NbNi3 [P63/mmc], (0001) surface, 6.4 Å film
functional: DFT-PBEsol
density of states within about 0.2 eV of the Fermi level: 0.744 states/eV per atom

CaAu₇ [Fm3̄m], Auᵢ (q = 0) defect, 32 atoms per supercell
functional: DFT-PBEsol
density of states within about 0.4 eV of the Fermi level: 0.295 states/eV per atom

LaTlI, V_La (q = 0) defect in a sheet, relative to the pure elements, supercell of 24 atoms
functional: DFT-PBEsol
defect formation energy: 3.39 eV

Zn3V2O8 [Cmce], C substituting for Zn (site 2 of 2), 1 in 6
functional: DFT-HSE06
calculated gap between filled and empty levels: 2.514 eV

Sc₂Se₃ (scandium(III) selenide) [Fddd], Si_Se defect (site 1 of 2), 1 out of 24
functional: DFT-HSE06
calculated widest gap near the Fermi level: 0.881 eV
calculated gap between filled and empty levels: 0.881 eV
net spin moment of the cell: 2 μB
largest spin moment on one atom: 0.410 μB
measured: undoped Sc2Se3 (Fddd): band gap = 2.13 eV

Na₆Np₂O₇N [Cmmm], two dopants in close proximity
functional: HISS
remark: doubtful
calculated widest gap near the Fermi level: 1.260 eV

(010)-oriented ordered PbS₀.₂Se₀.₄Te₀.₄ surface [C2/m], 8.8 Å thick
functional: DFT-r2SCAN
electron affinity: 3.50 eV

PtPd₈ [I4/mmm], V_Pd (q = 0) defect (next to 10 Pd and 2 Pt), 27 atoms per supercell
functional: TASK
density of states within about 0.4 eV of the Fermi level: 1.597 states/eV per atom

(010)-oriented CdHg₄ZnS₆ surface [Cm], 18.4 Å thick
functional: DFT-PBEsol
surface energy: 0.25 J/m²

Ti3WAl2 [P4/mmm], neutral He interstitial, 24-atom cell
functional: DFT-r2SCAN
largest shift of a host atom: 0.171 Å

Cr₃Ge [Pm3̄n], Zn_Cr defect, 1 out of 24
functional: DFT-PBEsol
substitution energy: 1.66 eV

Y3Ru4Sb [C2/m]
functional: DFT-r2SCAN
lattice constant a: 8.186 Å
lattice constant b: 4.724 Å
lattice constant c: 8.159 Å
density: 8.851 g/cm³
mean distance to the nearest neighbour: 2.780 Å
mean distance from Sb to its 8 nearest neighbours: 2.845 Å

HfNi2As2 [P-3m1], (11-20) surface, 3.9 Å film
functional: HISS
remark: doubtful: it includes the strain energy of another functional's geometry
surface energy: 1.18 J/m²

cubic perovskite strontium titanate, As_O defect, 1 out of 24
functional: SCAN+rVV10
remark: doubtful: the cell's symmetry or starting geometry may have kept it from a lower structure
calculated widest gap near the Fermi level: 0.541 eV
calculated gap between filled and empty levels: 0.000 eV
measured: undoped SrTiO3 (perovskite, Pm-3m): band gap = 3.3 eV

RuO2 [P42/mnm], (110) surface, 6.3 Å film
functional: DFT-PBEsol
surface energy: 1.35 J/m²

Nb₆NiAu [Pm3̄], V_Nb (q = 0) defect, 32 atoms per supercell
functional: GAM
density of states within about 0.4 eV of the Fermi level: 1.119 states/eV per atom

Zr₈N₇ [C2/m], O_N defect (site 4 of 4), 1 out of 14
functional: DFT-PBEsol
density of states within about 0.4 eV of the Fermi level: 0.355 states/eV per atom

CoV [Pm3̄m], Fe_Co defect, 1 out of 16
functional: DFT-r2SCAN
substitution energy: 0.54 eV

WV2O5N [Cmm2], close pair
functional: DFT-HSE06
remark: doubtful: it includes the strain energy of another functional's geometry
interaction energy of the pair (negative for attraction): 0.079 eV

ferroelectric LiTaO3 [R3c], Re substituting for Li, 1 in 8
functional: DFT (LDA)
remark: doubtful: it includes the strain energy of another functional's geometry
substitution energy: 4.96 eV

TiV₃N₄ [Pm3̄m]
functional: DFT (LDA)
energy of formation: -1.61 eV per atom

pyrochlore calcium pyrotantalate, Fe_Ca defect, 1 out of 8
functional: DFT-PBEsol
net spin moment of the cell: 4.001 μB
largest spin moment on one atom: 3.452 μB

BaNiGe [P4/nmm], (100) surface, 10.3 Å film
functional: DFT (LDA)
density of states within about 0.2 eV of the Fermi level: 0.799 states/eV per atom

In3Ga2As3Sb2 [Imm2], (100) surface, 8.6 Å film
functional: HISS
calculated band gap: 1.44 eV